Within HSE06, a germanium dopant on a bismuth site (site 3 of 3) in BiTeO4 [C2, monoclinic] (on 1 of 4 sublattice sites) (remark: doubtful) is found to have a calculated largest gap near EF of 1.222 eV.

A rhodium dopant on a magnesium site (3-fold site) in Mg3BN3 (magnesium boronitride) [P63/mmc, hexagonal] (on 1 of 24 sublattice sites) was studied in SCAN0 (remark: doubtful: the k-mesh, or the interpolation on it, may be too coarse), where its calculated largest gap near EF equals 1.517 eV, its total spin moment per cell equals 0.500 μ_B and its largest single-site spin moment (m_max) equals 0.432 μ_B.

Within r²SCAN+rVV10, a titanium dopant on a selenium site (site 1 of 2) in 3R-gallium(II) selenide (on 1 of 14 sublattice sites) is found to have a calculated largest gap near EF of 0.509 eV and a calculated ε(lowest unoccupied) − ε(highest occupied) of 0.509 eV. Measurements on undoped GaSe (R3m) find a band gap of 2.1 eV (Photoluminescence).

An indium dopant on a silicon site (site 5 of 5) in triclinic CaSi2O5 (on 1 of 8 sublattice sites) was studied in HSE06, where its calculated largest gap near EF equals 2.971 eV, its calculated ε(lowest unoccupied) − ε(highest occupied) equals 2.479 eV, its total spin moment per cell equals 1 μ_B and its largest single-site spin moment (m_max) equals 0.573 μ_B.

Within r²SCAN+rVV10, In4Al3As6Sb [Cm, monoclinic] is found to have a calculated largest gap near EF of 0.515 eV and a calculated ε(lowest unoccupied) − ε(highest occupied) of 0.515 eV.

AgVF6 [P42/mcm, tetragonal] was studied in DD-PBE0, where its calculated largest gap near EF equals 3.252 eV and its calculated ε(lowest unoccupied) − ε(highest occupied) equals 3.252 eV.

A titanium dopant on a vanadium site (site 5 of 5) in V5O12 [P1, triclinic] (doped with 20% titanium) was studied in HSEsol, where its calculated largest gap near EF equals 3.274 eV, its calculated ε(lowest unoccupied) − ε(highest occupied) equals 3.274 eV, its total spin moment per cell equals 0.000 μ_B and its largest single-site spin moment (m_max) equals 0.000 μ_B.

A neutral Li interstitial in YCuSe2 [P21/c] (32-atom cell) was studied in HSE06, where its calculated largest gap near EF equals 1.615 eV and its calculated ε(lowest unoccupied) − ε(highest occupied) equals 0.000 eV.

Within HSE06, wolframite-type nickel(II) molybdate [P2/c, monoclinic] (remark: not the ground state) is found to have a calculated largest gap near EF of 3.101 eV, a calculated ε(lowest unoccupied) − ε(highest occupied) of 3.101 eV and a largest single-site spin moment (m_max) of 1.746 μ_B. Experiment gives it a band gap of 1.7 eV (polycrystal, 295 K, optical reflectance edge). Experiment gives NiMoO4 (C2/m) an ordered moment of 1.62 μB (for Ni, 1.5 K, neutron powder diffraction).

Within HSE06, a neutral bromine vacancy defect in Ba2AuO2Br [R-3m, rhombohedral] (supercell size: 24 atoms) is found to have a calculated largest gap near EF of 2.459 eV, a calculated ε(lowest unoccupied) − ε(highest occupied) of 0.616 eV, a total spin moment per cell of 1 μ_B and a largest single-site spin moment (m_max) of 0.012 μ_B.

Cs4CdNi3F12 [R-3m, rhombohedral] was studied in HSE06, where its calculated largest gap near EF equals 5.838 eV, its calculated ε(lowest unoccupied) − ε(highest occupied) equals 5.838 eV and its largest single-site spin moment (m_max) equals 1.785 μ_B.

Within evGW@r²SCAN, a neutral Zn interstitial in HgZn4S5 [I-4] (40-atom cell) (remark: doubtful) is found to have a calculated largest gap near EF of 1.803 eV.

Within PBE0-1/3, CaMg6VO8 [P4/mmm] (remark: doubtful) is found to have a calculated largest gap near EF of 4.107 eV.

Within PBEsol, an indium dopant on a manganese site in Ca2MnO3 [P-3m1, trigonal] (on 1 of 4 sublattice sites) is found to have a calculated largest gap near EF of 0.771 eV and a calculated ε(lowest unoccupied) − ε(highest occupied) of 0.000 eV.

Sn3Ge4SeTe6 [Cm, monoclinic] was studied in LDA, where its calculated largest gap near EF equals 0.202 eV and its calculated ε(lowest unoccupied) − ε(highest occupied) equals 0.202 eV.

A neutral S-on-Se antisite (next to 4 Cd) in Cd2Zn6S5Se3 [P3m1] (48-atom cell) was studied in PBEsol, where its calculated largest gap near EF equals 1.005 eV and its calculated ε(lowest unoccupied) − ε(highest occupied) equals 1.005 eV.

Within HSE06, Ga3Al3PAs5 [Pmm2, orthorhombic] is found to have a calculated largest gap near EF of 2.046 eV and a calculated ε(lowest unoccupied) − ε(highest occupied) of 2.046 eV.

A sulfur dopant on an oxygen site (site 1 of 2) in MgMn2SnO6 [R3, rhombohedral] (on 1 of 24 sublattice sites) was studied in PBEsol (remark: doubtful: the cells may be in different spin or electronic states, so their differences needn't come from the stated change), where its calculated largest gap near EF equals 0.470 eV and its calculated ε(lowest unoccupied) − ε(highest occupied) equals 0.000 eV.

Within HSE06, a neutral Ba vacancy in BaGd2O4 [Fd-3m] (28-atom cell) is found to have a calculated largest gap near EF of 3.744 eV, a calculated ε(lowest unoccupied) − ε(highest occupied) of 0.679 eV, a total spin moment per cell of 54 μ_B and a largest single-site spin moment (m_max) of 6.841 μ_B.

The neutral hydrogen interstitial in Ga5AlSb6 [Pmm2, orthorhombic] (supercell size: 24 atoms) was studied in r2SCAN (remark: doubtful), where its calculated largest gap near EF equals 0.337 eV.

P substituting for O (6-fold site) in A-type Y2O3 [P-3m1] (1 in 27) was studied in DD-PBE0, where its calculated largest gap near EF equals 2.666 eV, its calculated ε(lowest unoccupied) − ε(highest occupied) equals 1.940 eV, its total spin moment per cell equals 1 μ_B and its largest single-site spin moment (m_max) equals 0.576 μ_B. Experimentally, undoped Y2O3 (cubic, Ia-3) has a band gap of 5.6 eV.

Within HSE06, a magnesium dopant on a titanium site in ilmenite-type zinc metatitanate (on 1 of 8 sublattice sites) is found to have a calculated largest gap near EF of 4.045 eV, a calculated ε(lowest unoccupied) − ε(highest occupied) of 0.000 eV, a total spin moment per cell of 2 μ_B and a largest single-site spin moment (m_max) of 0.315 μ_B. Experiment gives undoped ZnTiO3 (R-3) a band gap of 3.06 eV.

Within PBE0, a neutral manganese vacancy defect (next to 4 Br and 2 S) in MnBiS2Br [C2/m, monoclinic] (supercell size: 30 atoms) (remark: not the ground state) is found to have a calculated largest gap near EF of 1.214 eV, a calculated ε(lowest unoccupied) − ε(highest occupied) of 0.000 eV, a total spin moment per cell of 23 μ_B and a largest single-site spin moment (m_max) of 4.471 μ_B.

Within HSE06, KBrF4 (potassium tetrafluorobromate(III)) [I4/mcm, tetragonal] is found to have a calculated largest gap near EF of 5.286 eV and a calculated ε(lowest unoccupied) − ε(highest occupied) of 5.286 eV.